DFT results

| formula | symmetry | system | theory | result | experimental value |
|---|---|---|---|---|---|
| dithallium tritelluride | Cc, no. 9 | structure relaxed with r2SCAN+rVV10 | QSGW with the vertex | calculated band gap E$_g$ 0.7 eV | Tl2Te3 (C2/c): band gap 0.7 eV (single crystal, conductivity and Hall effect) |
| zinc aluminate spinel | Fd-3m, no. 227 | - | PBEsol | ε$_∞$ 3.49 | - |